Calculated properties

## L10 NiFe in P4/mmm
r²SCAN results
speed of sound (longitudinal, polycrystalline): 5.917 km s⁻¹
vt (polycrystal): 3.043 km s⁻¹
Debye temperature from elastic wave velocities: 454.1 K
measured: NiFe (alloy, Fm-3m): Debye temperature = 419 K (from elastic constants, from low-temperature single-crystal elastic constants)

## cubic titanium(IV) oxide in Fd-3m
rigid-ion Morse (force field) results
GH: 25.01 GPa
E_Hill: 68.81 GPa
measured: TiO2 (phase not stated): shear modulus = 113.54 GPa (single crystal, 298 K); TiO2 (rutile, P42/mnm): Young's modulus = 283 GPa (ceramic)

## monoclinic ordered AlP0.5As0.25Sb0.25 in Pm
r²SCAN results
lowest optical-branch frequency at the BZ center (negative for an imaginary mode): 64.16 cm-1

## orthorhombic ordered AlSb0.75As0.25 in Amm2, (001) in-plane biaxial strain of -0.8%
HSE results
calculated direct gap Eg,dir: 1.025 eV

## Ru3CoNi8 in Pmmm
GGA-PBEsol results
cell volume per atom: 11.1 Å³ per atom

## rhombohedral TiSi4C5 in R3m
PET-MAD-S 1.6 (machine-learned potential) results
bulk modulus K: 197 GPa

## cubic Bi3AlN4 in P-43m
revPBE results
lowest optical-branch frequency at the BZ center (negative for an imaginary mode): -38.36 cm-1

## monoclinic Zn4SbB3O10 in Cm
GGA-PBE results
cell volume per atom: 12.0 Å³ per atom

## monoclinic RhCoAu2 in C2/m, in the unit cell of RhCoPt2
r²SCAN results
calculated band gap Eg: 0.00 eV

## Ag4CrO4 in Cmcm
r²SCAN results
max. atomic spin moment ms: 1.670 μB

## Si2GeSn in P3m1
r²SCAN results
density of electronic states g(E) within roughly 0.2 eV on either side of the Fermi level: 0.065 states/eV per atom

## orthorhombic ordered BiSeI0.5Cl0.5 in Pmn21
MACE-MPA-0+D3(BJ) (machine-learned potential) results
remark: doubtful: it relaxed to a cell whose proportions differ from the given one's by over 8%
lowest optical-branch frequency at the BZ center (negative for an imaginary mode): 16.38 cm-1

## TiV2RuO6 in R3
r2SCAN+rVV10 results
remark: doubtful: it includes the strain energy of another functional's geometry
heat of formation: -2.50 eV atom⁻¹

## tetragonal ordered Sn0.5Ge0.5 in I-4m2
GFN1-xTB (tight binding) results
cell volume per atom: 20.0 Å³ per atom

## Bi2GaAlO6 in P-6m2
SevenNet-0+D3(BJ) (machine-learned potential) results
remark: without LO-TO splitting
highest phonon wavenumber at q = 0 (without LO–TO splitting): 745 cm-1

## cubic carbon in Fd-3m, (111) in-plane biaxial strain of -0.5%
PET-OMat-S (machine-learned potential) results
remark: without LO-TO splitting
highest phonon wavenumber at q = 0 (without LO–TO splitting): 1263 cm-1
measured: unstrained C (diamond, Fd-3m): highest zone-centre phonon = 1332.3 cm⁻¹ (Raman)

## orthorhombic HfVMn in Imma
MACE-MPA-0 (machine-learned potential) results
heat of formation: -0.27 eV atom⁻¹

## zinc blende aluminum monophosphide
r²SCAN results
cell volume per atom: 20.6 Å³ per atom

## trigonal NbZr2O6 in P-3m1, (11-20) in-plane biaxial strain of -1%
GGA-PBE results
cell volume per atom: 10.8 Å³ per atom

## cubic Al3BSb4 in P-43m, uniaxial strain ε = -2% along [001]
SevenNet-0 (machine-learned potential) results
cell volume per atom: 26.6 Å³ per atom

## rhombohedral Hf2ZrS6 in R-3, (0001) in-plane biaxial strain of +1%
vdW-DF-cx results
cell volume per atom: 21.8 Å³ per atom

## trigonal Li2CeAs2 in P-3m1
GGA-PBE results
lattice parameter along the a axis: 4.276 angstrom
lattice constant c: 6.844 angstrom
density: 4.656 g/cc
average distance from each atom to its closest neighbor: 2.713 angstrom

## monoclinic Ga3Al2BN6 in Cm, under 4 GPa
GGA-PBEsol results
calculated band gap Eg: 3.09 eV

## hcp nickel in P63/mmc, under biaxial strain of +3% in the (0001) plane, other dimensions fixed
GGA-PBEsol results
lowest optical-branch frequency at the BZ center (negative for an imaginary mode): 139.3 cm-1

## Pb2ZrRuO6 in Pmm2
GGA-PBE results
remark: doubtful
cell volume per atom: 13.9 Å³ per atom

## hexagonal Hf6VSiC4 in P-6m2
r²SCAN results
density of electronic states g(E) within roughly 0.4 eV on either side of the Fermi level: 0.447 states/eV per atom
spin polarization around the Fermi energy: 11.45 %
max. atomic spin moment ms: 1.818 μB

## monoclinic ordered Sn0.75Ge0.25O in Cm, under 3 GPa
rVV10 results
maximum first-shell bond length around germanium: 1.968 angstrom
volume change: -8.133 %

## GeSi2O6 in C2, +1.6% uniaxial strain along [001]
GGA-PBEsol results
remark: doubtful
hole effective mass mh* harmonically averaged over directions: 3.636 m0

## orthorhombic HfSi2O6 in C222, [100]–[010] shear strain: +1.8%
PET-OMat-S (machine-learned potential) results
E(ε) − E(0): 0.326 meV atom⁻¹
stress in shear: 0.365 GPa

## TiTaC2 in Pmmn, +1.6% uniaxial strain along [100]
MACE-MPA-0 (machine-learned potential) results
cell volume per atom: 10.8 Å³ per atom

## MnP-type nickel monogermanide, uniaxial strain ε = -0.5% along [001]
DFT-LDA results
cell volume per atom: 12.7 Å³ per atom
measured: unstrained NiGe (Pnma): volume = 13.40 Å³/atom (diffraction)

## rhombohedral ScTe2Bi3Se in R3m
PBE+D3(BJ) results
calculated band gap Eg: 0.00 eV